At the r²SCAN level, LiF shows a volume of 7.9 Å³ per atom. In experiments on LiF (Fm-3m), the volume is 8.17 Å³/atom (diffraction).
According to PBE+D3(BJ), CuSn2ZnO4 in P4mm has a volume of 14.5 Å³ per atom.
According to GGA-PBEsol, alpha-quartz SiO2 (ε_biax = -0.5% in the (0001) plane) has a volume of 12.7 Å³ per atom. In experiments on unstrained SiO2 (P3221), the volume is 12.55 Å³/atom (diffraction).
At the GGA-PBE level, MnNi2Si in Fm-3m shows a volume of 11.5 Å³ per atom.
According to PET-OMat-S (machine-learned potential), YVO3 in Pm-3m (remark: not the ground state) has a volume of 11.8 Å³ per atom. Experimentally, YVO3 (Pnma) has a volume of 11.14 Å³/atom (diffraction).
At the PET-OMat-S (machine-learned potential) level, Rh3PtNi2Al6 in P4mm (ε_biax = -1.5% in the (001) plane) shows a volume of 13.1 Å³ per atom.
According to SevenNet-0 (machine-learned potential), Pb2TaSnO6 in P4/mmm has a volume of 14.0 Å³ per atom.
At the PET-OMat-S (machine-learned potential) level, Al5Co2MnPtNi in Pm shows a volume of 12.5 Å³ per atom.
At the PET-OMat-S (machine-learned potential) level, K2AgSbI6 in Fm-3m shows a volume of 43.6 Å³ per atom.
At the EAM (force field) level, MoFe2Al in I4/mmm (ε_biax = +1.5% in the (001) plane) shows a volume of 13.8 Å³ per atom.
At the GGA-PBE level, Mg2CdPAs in P3m1 shows a volume of 21.3 Å³ per atom.
At the GGA-PBEsol level, LiCaHfNbO6 in F-43m shows a volume of 12.8 Å³ per atom.
At the r²SCAN+D3(BJ) level, TaWSe2Te2 in P3m1 shows a volume of 23.8 Å³ per atom.
At the MACE-MPA-0 (machine-learned potential) level, PbCaTi2O6 in Cmcm shows a volume of 12.1 Å³ per atom.
According to PBE+D3(BJ), TaMoSSe3 in P3m1 has a volume of 19.9 Å³ per atom.
At the MACE-MPA-0 (machine-learned potential) level, WMoGeSi3 in P4mm shows a volume of 13.9 Å³ per atom.
At the GGA-PBEsol level, A15 V3Si in Pm-3n (+1.5% biaxial strain in the (001) plane) shows a volume of 12.8 Å³ per atom. Measurements on unstrained V3Si (Pm-3n) find a volume of 13.24 Å³/atom (diffraction).
According to GGA-PBEsol, Ni2AuSn in Cmcm (-1.2% uniaxial strain along [100]) has a volume of 14.2 Å³ per atom.
According to CHGNet 0.3.0 (machine-learned potential), LaScHf2O7 in C2 (+1.6% uniaxial deformation along [010]) has a volume of 16.5 Å³ per atom.
According to PET-OMAD-S (machine-learned potential), PdAuSn8 in C222 (-1% biaxial strain in the (001) plane) has a volume of 23.9 Å³ per atom.
At the rigid-ion Morse (force field) level, SrCaZrTiO6 in I-4 shows a volume of 12.7 Å³ per atom.
At the GFN1-xTB (tight binding) level, In3PAs2 in Pmm2 (-2% biaxial strain in the (001) plane) shows a volume of 27.1 Å³ per atom.
At the Stillinger-Weber (force field) level, CdHgZnSe3 in Imm2 (-0.75% uniaxial deformation along [100]) shows a volume of 26.0 Å³ per atom.
At the PBEsol+D3(BJ) level, Al5SbAs4 in R3m shows a volume of 23.9 Å³ per atom.